Compound, Space group, System, Theory, Calculated smallest direct gap [eV], measured
Sr2HfSnO6, Fm-3m, -, r2SCAN+SOC, 4.866, -
β-tridymite SiO2, P63/mmc, -2.4% uniaxial strain along [11-20], GGA-PBEsol, 5.365, "unstrained SiO2 (P42/mnm): optical gap 8.75 eV (single crystal, 290 K, optical absorption threshold)"
GaBP2, No. 160, -, GW (G0W0 from PBE), 2.030, -
ZnP4, No. 92, under uniaxial strain of +2.4% in the [100] direction, PBE0@PBE, 2.000, -
Al4PSb2As, No. 25, under 4 GPa, B3LYP, 1.921, -
MgSn3Cd2O6, No. 99, under 3 GPa, HSE06@PBE, 1.495, -
Ge3Si3N8, No. 5, under uniaxial strain of +2.4% in the [001] direction, GGA-PBEsol, 3.003, -
NaLiTaNbO6, No. 146, -, GGA-PBEsol, 3.169, -